DFT results

Crystal; Space group; System; measured; Theory; Remark; Result
D03 Ni3Sb; -; -; -; GGA-PBE; -; "density of states N(E) averaged over approximately EF ± 0.2 eV 0.687 states/eV per atom; mean Fermi speed 5.035 10⁵ m/s"
As2Se3; -; sheet, +1.6% uniaxial strain along a shortest lattice vector; -; GGA-PBEsol; -; "elastic strain energy 0.405 meV atom⁻¹; uniaxial stress as force per unit width (positive for tension) 0.158 N/m"
V6Ru16AsP6; Fm-3m; -; -; GGA-PBE; -; magnetic moment per atom 0.00 μB/atom
FeZn3C4; Immm; at 12 GPa; -; LAK; -; volume per atom 9.6 Å3/atom
Sn3PtS8; -; sheet; -; WC; -; ionization potential 6.50 eV
ScCr2Si3; I4/mmm; -; -; GGA-PBE; -; maximum spin magnetic moment on a single atom 0.990 μB
Sn2S3Se; P3m1; -1.2% biaxial strain in the (0001) plane; -; HSE06@PBE; -; calculated electronic band gap 1.15 eV
SnSiO4; P2_1; +3% biaxial strain in the (001) plane, other dimensions held; -; GGA-PBEsol; -; "elastic strain energy 1.972 meV atom⁻¹; mean in-plane stress (negative in compression) 0.902 GPa"
In3Na5O4; Pmm2; -0.5% uniaxial strain along [010]; -; r²SCAN; -; volume per atom 17.8 Å3/atom
Mg4SnSiO8; P2/m; at 3 GPa; -; HSE06@PBE; -; calculated electronic band gap 5.27 eV
wurtzite mercury(II) telluride; -; +1.5% biaxial strain in the (11-20) plane; HgTe (zinc blende, F-43m): highest zone-centre phonon 116 cm⁻¹ (film, 1.5 K, resonant Raman scattering); Stillinger-Weber (force field); without LO-TO splitting; highest phonon wavenumber at q = 0 (without LO–TO splitting) 169 1/cm
tetragonal silver indium disulfide; -; -3% biaxial strain in the (110) plane; -; r²SCAN; -; lowest Γ-point phonon frequency excluding acoustic modes (imaginary reported as negative) 25.56 1/cm
scandium(III) oxide; R-3c; -; Sc2O3 (Ia-3): volume 11.92 Å³/atom (diffraction); GGA-PBE; -; volume per atom 11.9 Å3/atom
cerium hexaboride; Pm-3m; +1% uniaxial strain along [111], other dimensions held; -; LDA; -; magnetic moment per atom 0.10 μB/atom
CaYAl8; Cmmm; -; -; GGA-PBE; -; density of states N(E) averaged over approximately EF ± 0.2 eV 0.540 states/eV per atom
cubic perovskite strontium titanium oxide; -; -1.2% uniaxial strain along [111]; -; GGA-PBEsol; -; "elastic strain energy 1.619 meV atom⁻¹; σ (uniaxial, tension positive) -3.595 GPa"
CdZrO2Br2; P4mm; -; -; HSE06@PBE; -; calculated electronic band gap 2.98 eV
In2TeS; R-3m; at 1.5 GPa; -; GGA-PBEsol; -; "a-axis length 4.138 Å; unit-cell parameter c 19.84 Å; density 6.591 g/cc; average distance from each atom to its closest neighbor 2.858 Å; d_min(Te–first shell) 3.013 Å; first-shell Te bond distance (max.) 3.013 Å"
TaNbCN; Cm; -; -; PET-MAD-S 1.6 (machine-learned potential); -; heat of formation -0.92 eV/atom
calcium bromide chloride; P2/m; -2.4% biaxial strain in the (001) plane; -; GGA-PBEsol; -; electron band mass 0.69 m0
fcc wolfram; -; -; W (Im-3m): volume 15.85 Å³/atom (diffraction); GFN1-xTB (tight binding); -; volume per atom 16.9 Å3/atom
W2SSe3; P3m1; +1.5% uniaxial strain along [1-100]; -; PET-MAD-S 1.6+D3(BJ) (machine-learned potential); -; volume per atom 20.2 Å3/atom
magnesium metagermanate; R-3; on the lattice of MgSiO3; -; LDA; -; "average distance from each atom to its closest neighbor 1.829 Å; ⟨d⟩ from the Ge site to its 6 NNs 1.854 Å"
K2Na2OI2; I4/mmm; -; -; SevenNet-l3i5 (machine-learned potential); -; heat of formation -1.33 eV/atom
InGa3O6; R-3; R-3 order with 50% unlike pairs; -; GGA-PBE; -; energy relative to the ordered R3 structure 8.146 meV atom⁻¹
In3PAs2; Imm2; -; -; GFN1-xTB (tight binding); -; bulk modulus 58 GPa
TaMoN2; P-6m2; -; -; GGA-PBE; -; heat of formation -0.70 eV/atom
La5YO9; P3m1; -0.75% biaxial strain in the (11-20) plane; -; PBE0@PBE; -; calculated electronic band gap 6.53 eV
InNbC2; P6_3mc; -; -; GGA-PBE; -; electron band mass 0.47 m0
Be2Ge; Fm-3m; -; -; r²SCAN; -; density of states N(E) averaged over approximately EF ± 0.2 eV 0.066 states/eV per atom
NaPd4Sb2; R-3m; -; -; GGA-PBE; -; calculated electronic band gap 0.00 eV
TlGaSeTe; P4_2/mcm; -; -; GGA-PBEsol; doubtful: the gap is so narrow that the bands may be crossed or inverted; calculated electronic band gap 0.03 eV